Rb<sub>2</sub>CdI<sub>4</sub> in I4/mmm was studied in B3LYP, where its calculated E<sub>gap</sub> equals 2.91 eV. Within r2SCAN meta-GGA, neutral antisite Rb on the K sublattice in KRbAu$_{2}$ intermetallic in Fm-3m (32-atom supercell, elemental reference states) (remark: doubtful) is found to have a formation energy E<sub>f</sub> of -0.03 eV. The (100) surface of Pb4SnSeTe4 in Imm2 (9.1 Å film) was studied in HSE06 hybrid DFT, where its E<sub>vac</sub> − E<sub>CBM</sub> equals 3.68 eV. Zr<sub>6</sub>CN<sub>5</sub> in P2/m was studied in r2SCAN meta-GGA, where its density of states N(E) averaged over approximately E<sub>F</sub> ± 0.4 eV equals 0.271 states/eV per atom. Within DFT (PBEsol), a neutral Al vacancy (V<sub>Al</sub>) in CaF2-type PtAl<sub>2</sub> (periodic cell with 24 atoms) is found to have a density of states N(E) averaged over approximately E<sub>F</sub> ± 0.4 eV of 0.416 states/eV per atom. Within optB88-vdW, a (11-20)-oriented ordered GaP<sub>0.2</sub>As<sub>0.8</sub> surface in R3m (7.9 Å thick film) is found to have an E<sub>vac</sub> − E<sub>CBM</sub> of 4.14 eV. Within DFT (PBEsol), substitutional Cd on the Pd site (Cd<sub>Pd</sub>) (4-fold site) in Pd<sub>2</sub>Si in Pnma (1 of 16 replaced) is found to have a density of states N(E) averaged over approximately E<sub>F</sub> ± 0.4 eV of 0.231 states/eV per atom. Substitutional Al on the Ge site (Al<sub>Ge</sub>) (site 2 of 2) in Ge<sub>2</sub>SiN<sub>4</sub> in P2<sub>1</sub>/m (1 of 8 replaced) was studied in PBEsol+D3(BJ) (remark: doubtful: it includes the strain energy of another functional's geometry), where its substitutional energy equals -1.23 eV. The (100) surface of Sr2HfTiO6 in I4/m (5.5 Å film) was studied in DFT-LDA, where its γ<sub>surf</sub> equals 1.25 J/m^2. Within DFT (PBE), ordered Hf<sub>0.5</sub>Zr<sub>0.5</sub>Mn<sub>2</sub> in P6<sub>3</sub>mc (remark: doubtful: it includes the strain energy of another functional's geometry) is found to have a formation energy referenced to the P63/mmc phases of ZrMn<sub>2</sub> and HfMn<sub>2</sub> of 0.622 meV per atom. Within r2SCAN meta-GGA, HfMoCN in P3m1 is found to have an a of 2.991 angstrom and a c lattice constant of 5.753 angstrom. Within revPBE, a (010)-oriented Sn<sub>3</sub>Ge<sub>3</sub>SeS<sub>2</sub>Te<sub>3</sub> surface in Cm (6.2 Å thick film) is found to have a valence band maximum below the vacuum level of 4.29 eV. Experiment gives GaAlO3 (alloy, R-3c) a band gap of 6.45 eV (film, XPS energy-loss onset). Substitutional Pb on the Ga site (Pb<sub>Ga</sub>) in GaAlO<sub>3</sub> in R32 (1 of 8 replaced) was studied in HSE06 hybrid DFT, where its calculated widest gap in the density of states around E<sub>F</sub> equals 2.307 eV, its calculated E<sub>gap</sub> (HOMO-LUMO) equals 1.047 eV, its net μ<sub>spin</sub> per cell equals 0.988 μB and its maximum atom-resolved spin moment equals 0.252 μB. a (100)-oriented ordered Zr<sub>0.5</sub>Ti<sub>0.5</sub>Si surface in Pmn2<sub>1</sub> (5.5 Å thick film) was studied in MACE-MPA-0 (machine-learned potential), where its γ<sub>surf</sub> equals 1.88 J/m^2. Within HSE03, a 2D sheet of PbGeBr<sub>2</sub>I<sub>2</sub> in P2/m (2 monolayers) is found to have a calculated E<sub>gap</sub> of 2.66 eV. Within DFT (PBE), the (001) surface of MgO in Fm-3m (12.8 Å film) is found to have a mean distance to the closest neighbouring atom of 2.121 angstrom, an extent of the slab's atomic coordinates along the surface normal of 10.69 angstrom and a minimum nearest-neighbour distance of 2.108 angstrom. NaSbO2 in C2/c was studied in PBEsol+D3, where its directional harmonic mean hole mass ⟨1/m<sub>h</sub>*⟩⁻¹ equals 0.960 m_0. a (11-20)-oriented trigonal LiNbO<sub>3</sub> surface (5.1 Å thick film) was studied in DFT (PBEsol), where its valence band maximum below the vacuum level equals 6.56 eV. Measurements on HfO2 (phase not stated) find an electron affinity of 2.7 eV. Within r2SCAN meta-GGA, the (010) surface of HfO2 in Pca21 (15.0 Å film) is found to have an E<sub>vac</sub> − E<sub>CBM</sub> of 3.24 eV. Within optB88-vdW, a (11-20)-oriented ZnSiN<sub>2</sub> surface in R3m (7.6 Å thick film) is found to have an E<sub>vac</sub> − E<sub>CBM</sub> of 4.27 eV. Ag2Cr3Se6Te in P-62m was studied in rev-vdW-DF2 (remark: doubtful: it includes the strain energy of another functional's geometry), where its ΔH<sub>f</sub> equals -0.25 eV per atom. Within PBE+D3(BJ), a 2D sheet of Ta<sub>2</sub>NiS<sub>5</sub> in Cmcm (layer count 1) is found to have an energy of cleavage of 0.46 J/m^2. SrMgC<sub>2</sub>O<sub>6</sub> in Pmc2<sub>1</sub> was studied in DFT (PBEsol), where its directional harmonic mean hole mass ⟨1/m<sub>h</sub>*⟩⁻¹ equals 2.322 m_0. Within DFT-LDA, MnPS3 in C2/m (remark: not the ground state) is found to have a net spin moment of 0.95 μB per atom. Within SevenNet-0 (machine-learned potential), a (001)-oriented cristobalite-type GeO<sub>2</sub> surface in P4<sub>1</sub>2<sub>1</sub>2 (5.5 Å thick film) is found to have a γ<sub>surf</sub> of 1.38 J/m^2. In experiments on undoped WSe2 (2H, P63/mmc), the band gap is 1.2 eV (bulk, indirect). Substitutional S on the Se site (S<sub>Se</sub>) in 2H-WSe<sub>2</sub> (1 of 16 replaced) was studied in HSE06@PBE, where its calculated widest gap in the density of states around E<sub>F</sub> equals 1.309 eV and its calculated E<sub>gap</sub> (HOMO-LUMO) equals 1.309 eV. Within PET-MAD-S 1.6+D3(BJ) (machine-learned potential), the (11-20) surface of Sn2GeSi in R3m (4.3 Å film, hydrogen-capped) is found to have an E<sub>surf</sub> with the bulk solid and H<sub>2</sub> molecules as reference states of 0.522 J/m^2. Experiment gives BaO (Fm-3m) a band gap of 3.9 eV. rock-salt BaO was studied in HSE06@PBE, where its calculated E<sub>gap</sub> equals 3.49 eV. A neutral Al vacancy in purple plague (AuAl2) in Fm-3m (24-atom cell, Au-rich) was studied in PET-OMat-S (machine-learned potential), where its formation energy E<sub>f</sub> equals 0.80 eV. Within DFT (PBE), a neutral W vacancy (V<sub>W</sub>) in NbW<sub>2</sub>Si<sub>6</sub> in C2/m (periodic cell with 27 atoms) is found to have a density of states N(E) averaged over approximately E<sub>F</sub> ± 0.4 eV of 0.274 states/eV per atom. The (110) surface of CuSn4 in Ccce (5.6 Å film) was studied in DFT (PBE), where its work function equals 4.26 eV. Within DFT (PBE), a (11-20)-oriented RbScO<sub>2</sub> surface in P6<sub>3</sub>/mmc (4.9 Å thick film) is found to have a γ<sub>surf</sub> of 0.79 J/m^2.